First-principles data

1. ScMg2Zn in I4/mmm: r²SCAN net spin moment 0.00 Bohr magnetons per atom
2. tetragonal Zr3SiO8 in I-42m, tetragonal: HSE06, with r2SCAN's spin-orbit correction theoretical photodiode band gap 5.65 eV
3. hexagonal iron distannide in P6_222, hexagonal, wavelength: 555, thickness: 200: r2SCAN, from the optical spectrum intraband plasma energy ħω_p 4.04 eV
4. orthorhombic barium copper tin selenide in Ama2, orthorhombic: r²SCAN ε_elec from r2SCAN 8.66
5. orthorhombic BaYCuS3 in Cmcm, orthorhombic: AMSET (on r2SCAN's bands) electron mobility in the photodiode 23.7 cm² V⁻¹ s⁻¹, μ_p in the photodiode 10.5 cm² V⁻¹ s⁻¹
6. tetragonal strontium copper tellurate in I4/m, tetragonal: r2SCAN+U D_calc 6.11 g/cm³, energy relative to competing phases -12 meV/atom
7. tetragonal AgCu2SbSe4 in I-42m, tetragonal: r²SCAN net spin moment 0.00 Bohr magnetons per atom
8. tetragonal Ir3Si in I4/mcm, tetragonal: r²SCAN D_calc 18.31 g/cm³, energy relative to competing phases 29 meV/atom, E_coh 6.91 eV per atom, density of states at the Fermi energy 0.58 per eV per atom [experimental value: density 18.511 g/cm³ (X-ray)]
9. orthorhombic Fe14CoAl in Cmmm, orthorhombic: r²SCAN ΔH_f -0.08 eV per atom
10. wurtzite zinc monoselenide, temperature: 300, grain: 1: r²SCAN lattice contribution to the thermal conductivity at 300 K, maximized over direction (Boltzmann equation, r2SCAN functional) 17.51 W m⁻¹ K⁻¹, isotopically pure average lattice thermal conductivity at 300 K (r2SCAN, BTE) 17.87 W m⁻¹ K⁻¹, 4ph scattering rate Γ_4ph normalised by the total rate for heat-carrying modes at 300 K (BTE with r2SCAN force constants) 16.7 %, phonon MFP at 50% of cumulative κ_L at 300 K from the Boltzmann transport equation with r2SCAN 105.7 nm, κ_L along a at 300 K (BTE, r2SCAN) 16.58 W m⁻¹ K⁻¹, κ_L along b at 300 K (r2SCAN, phonon BTE) 16.58 W m⁻¹ K⁻¹ [experimental value: ZnSe (F-43m): thermal conductivity 19 W/(m K) (300 K)]
11. CeRh2Si in Cmcm, (010) surface: r²SCAN specific surface energy 1.30 J/m2
12. orthorhombic Ti3SnO8 in Cmmm, orthorhombic: DD-r2SCANH with spin-orbit coupling E_g^dir − E_g (DD-r2SCANH) 0.00 eV